{"formula": "stannite Cu2ZnGeSe4", "xc": "r2SCANh", "energy of formation [eV per atom]": -0.48}
{"formula": "Ca2ZnSi2O7", "sg": "P-421m", "xc": "r2SCAN+D4", "energy of formation [eV per atom]": -3.03}
{"formula": "ferroelectric Sn2P2S6", "xc": "LAK", "remark": "it relaxed far from the starting structure", "energy of formation [eV per atom]": -0.44}
{"formula": "zinc blende InSb", "xc": "PBE+D3", "energy of formation [eV per atom]": -0.04, "measured": "formation enthalpy -0.158 eV/atom (zincblende, 300 K)"}
{"formula": "tetragonal GdRh2Si2", "sg": "I4/mmm", "xc": "HSE06", "energy of formation [eV per atom]": -1.30}
{"formula": "hexagonal Zr5Pb3", "sg": "P6_3/mcm", "xc": "MACE-MPA-0 (a learned potential that was trained on PBE), at its own relaxed structure and not DFT's", "energy of formation [eV per atom]": -0.26, "measured": "formation enthalpy -404 kJ/mol (give or take 0.032, by direct synthesis calorimetry)"}
{"formula": "B1 MnO", "xc": "vdW-DF2", "energy of formation [eV per atom]": -1.58, "measured": "formation enthalpy -385 kJ/mol (cubic, 298 K)"}
{"formula": "C16 Zr2Ni", "sg": "I4/mcm", "xc": "r2SCAN0", "energy of formation [eV per atom]": -0.21, "measured": "formation enthalpy -112 kJ/mol (powder, calorimetry)"}
{"formula": "trigonal FeI2", "sg": "P-3m1", "xc": "MS2", "energy of formation [eV per atom]": -0.22, "measured": "formation enthalpy -118.7 kJ/mol (298.15 K, critical evaluation of calorimetric measurements)"}
{"formula": "A15 Nb3Pb", "xc": "vdW-DF-cx", "energy of formation [eV per atom]": 0.08, "measured": "formation enthalpy -41.6 kJ/mol, or -0.1078 eV/atom (high-temperature direct synthesis calorimetry)"}
{"formula": "tetragonal K2ZnSn2Se6", "sg": "P4/ncc", "xc": "PBEsol", "energy of formation [eV per atom]": -0.70}
{"formula": "CuP2", "sg": "P21/c", "xc": "PBE+D3", "energy of formation [eV per atom]": -0.14, "measured": "formation enthalpy -121 kJ/mol (298 K)"}
{"formula": "tetragonal Na2MnGe2Se6", "sg": "I4/mcm", "xc": "SCAN", "energy of formation [eV per atom]": -0.71}
{"formula": "orthorhombic TlHgCl3", "sg": "Pnma", "xc": "r2SCAN-L", "energy of formation [eV per atom]": -0.96}
{"formula": "LiCu3TiS4", "sg": "P-43m", "xc": "rVV10", "energy of formation [eV per atom]": -0.86}
{"formula": "pyrochlore Y2Ti2O7", "xc": "HSE06", "energy of formation [eV per atom]": -3.51, "measured": "formation enthalpy -3874 kJ/mol (298 K)"}
{"formula": "rhombohedral LaIr3", "sg": "R-3m", "xc": "MACE-MPA-0 (a learned potential that was trained on PBE), at its own relaxed structure and not DFT's", "energy of formation [eV per atom]": -0.54}
{"formula": "B20 RuGe", "sg": "P213", "xc": "BEEF-vdW, with its ensemble's spread", "energy of formation [eV per atom]": -0.24}
{"formula": "trigonal Pt2Al3", "sg": "P-3m1", "xc": "BEEF-vdW", "energy of formation [eV per atom]": -0.94, "measured": "formation enthalpy -475 kJ/mol (quoted from the de Boer and Pretorius compilations)"}
{"formula": "wolframite-type MnMoO4", "xc": "PBE0", "energy of formation [eV per atom]": -2.02, "measured": "MnMoO4 (C2/m): formation enthalpy -284.8 kcal/mol (298 K, solution calorimetry)"}
{"formula": "orthorhombic NdGaO3", "xc": "r2SCAN0", "energy of formation [eV per atom]": -3.01}
{"formula": "wulfenite (PbMoO4)", "sg": "I41/a", "xc": "PBE+D3", "remark": "D3 may have made this false", "energy of formation [eV per atom]": -1.86, "measured": "formation enthalpy -1051.9 kJ/mol, or -1.817 eV/atom (wulfenite, 298.15 K)"}
{"formula": "rock salt BaSe", "sg": "Fm-3m", "xc": "HSE06+D3", "energy of formation [eV per atom]": -2.39, "measured": "formation enthalpy -1.93 eV/atom (298.15 K)"}
{"formula": "Tm2S3", "sg": "Ia-3", "xc": "PBE0", "energy of formation [eV per atom]": -2.34}
{"formula": "Sr2InNbO6", "sg": "P21/c", "xc": "HSE06+D3", "energy of formation [eV per atom]": -2.80}
{"formula": "inverse spinel CuFe2O4", "sg": "Imma", "xc": "PBE0", "energy of formation [eV per atom]": -1.46, "measured": "CuFe2O4 (phase not stated): formation enthalpy -966.5 kJ/mol (298 K)"}
{"formula": "brunogeierite (Fe2GeO4)", "xc": "revPBE+D3", "remark": "D3 may have made this false", "energy of formation [eV per atom]": -1.19}
{"formula": "rhombohedral YFe3", "sg": "R-3m", "case": "on the r2SCAN structure", "xc": "RPA", "energy of formation [eV per atom]": -0.08}
{"formula": "pyrite-type OsS2", "sg": "Pa-3", "xc": "r2SCANh", "energy of formation [eV per atom]": -0.55, "measured": "formation enthalpy -146.02 kJ/mol (298 K)"}
{"formula": "delta-AuSn", "xc": "rVV10", "energy of formation [eV per atom]": -0.17, "measured": "formation enthalpy -30.5 kJ/mol (at 273 K, by metal solution calorimetry)"}
{"formula": "tetragonal CeCu2Si2", "sg": "I4/mmm", "xc": "BLYP", "energy of formation [eV per atom]": -0.46}
{"formula": "PbBiO2Cl", "sg": "Cmcm", "xc": "HSE06, corrected for spin-orbit coupling", "energy of formation [eV per atom]": -1.10}